Calculated properties

Compound & Space group & System & expt. & Method & Remark & Calculated electronic band gap [eV] \\
\hline
K$_2$PbGeO$_4$ & No. 5 & - & - & HSE06 hybrid DFT & - & 3.87 \\
TiSiC$_2$ & No. 160 & +2% (0001) biaxial strain, out-of-plane dimension fixed & - & optB88-vdW & - & 1.32 \\
Ta$_4$MoWCo$_2$ intermetallic & No. 123 & (110)-plane biaxial strain: +0.75% & - & DFT (PBE) & - & 0.00 \\
YAgSTe & No. 25 & (001)-plane biaxial strain: +2% & - & PBE0@PBE & - & 1.58 \\
MnAuNiIn intermetallic & No. 216 & sheared by +3.38% between the [110] and [001] axes & - & DFT (PBEsol) & - & 0.00 \\
LaYLu2O6 & R32 & - & - & HSE06 hybrid DFT & - & 5.50 \\
Mg$_3$Cd$_3$S$_4$Se$_2$ & No. 8 & - & - & PBE0@PBE & - & 2.10 \\
Cs$_6$OBr$_4$ & No. 167 & (0001)-plane biaxial strain: -0.8% & - & HSE06+D3(BJ) & - & 2.93 \\
Sc5C3N & P63mc & at 3 GPa & - & DFT (PBEsol) & - & 0.00 \\
WHfSi$_2$O$_8$ & No. 44 & - & - & HSE06@PBE & - & 1.47 \\
TiSSe & No. 12 & in the HfSSe lattice & - & HSE06 hybrid DFT & - & 0.62 \\
GeSi2N4 & Pm & - & - & HSE06@PBE & - & 5.24 \\
HgTe (mercury telluride) & No. 216 & - & band gap = 0.0 eV (zincblende, 298 K, zero-gap, direct) & PBE+SOC & - & 0.00 \\
t-ZrO$_2$ & - & - & band gap = 5.8 eV (tetragonal) & DFT (PBE) & - & 4.06 \\
CuBi intermetallic & No. 194 & under uniaxial strain of +3.6% in the [1-100] direction, other dimensions fixed & unstrained CuBi (NiAs type, P63/mmc): band gap = 0 eV (a metal, no gap) & DFT (PBE) & - & 0.00 \\
SnO2 & P3121 & - & SnO2 (rutile, P42/mnm): band gap = 3.8 eV (powder, UV-vis-NIR diffuse reflectance) & HSE06@PBE & - & 3.04 \\
WSSe & No. 156 & (0001)-plane biaxial strain: +2.4% & WSSe (P3m1): optical gap = 1.9 eV (film, 1 layer, 0 K, photoluminescence) & PBE+D3(BJ) & - & 0.36 \\
HfSe$_2$ (hafnium selenide) & No. 14 & (100)-plane biaxial strain: +1% & unstrained HfSe2 (CdI2-type layered hexagonal, P-3m1): band gap = 1.22 eV (single crystal, 300 K, optical absorption) & DFT (PBEsol) & - & 0.44 \\
KMgAs (potassium magnesium arsenide) & No. 186 & - & - & DFT (PBEsol) & - & 0.33 \\
PtPd$_2$ intermetallic & No. 164 & - & - & AM05 & - & 0.00 \\
ordered In$_{0.5}$Ga$_{0.5}$AlO$_3$ & R3, rhombohedral & (0001) plane strained biaxially by -2.4% & - & GW (G0W0 from PBE) & - & 5.31 \\
CdAs (cadmium arsenide) & No. 61 & (001)-plane biaxial strain: -0.8% & - & HSE06@PBE & - & 0.63 \\
LiInSe2 & P3m1 & - & LiInSe2 (orthorhombic, Pna21): band gap = 2.86 eV (direct) & HSE06 hybrid DFT & - & 0.91 \\
FeAl$_2$B$_6$ (iron aluminum boride) & No. 166 & - & - & DFT-LDA & - & 0.00 \\
ordered Mg$_{0.5}$Zn$_{0.5}$Cl$_2$ & No. 10 & in the CdZnCl$_4$ lattice & - & r2SCAN meta-GGA & - & 4.63 \\
CrMoO$_6$ (chromium molybdenum oxide) & No. 99 & in the WMoO$_6$ lattice & - & DFT (PBE) & doubtful & 0.00 \\
In2AlSb3 & P3m1 & - & - & r2SCAN meta-GGA & - & 0.55 \\
LiInTe$_2$ (lithium indium telluride) & No. 156 & - & LiInTe2 (chalcopyrite, I-42d): band gap = 1.46 eV & B3LYP & - & 1.04 \\
Y$_6$ScAlN$_8$ (yttrium scandium aluminum nitride) & No. 12 & - & - & DFT-LDA & doubtful: the gap is so narrow that the bands may be crossed or inverted & 0.02 \\
wurtzite InAs & - & - & InAs (wurtzite, P63mc): band gap = 0.44 eV (nanostructure, 300 K, polarized photocurrent spectroscopy) & PBE0 & - & 0.77 \\
NiAs-type ZrTe & P63/mmc & - & - & DFT-LDA & - & 0.00 \\
Cu & No. 229 & - & Cu (Fm-3m): band gap = 0 eV (a metal, no gap) & DFT (PBEsol) & - & 0.00 \\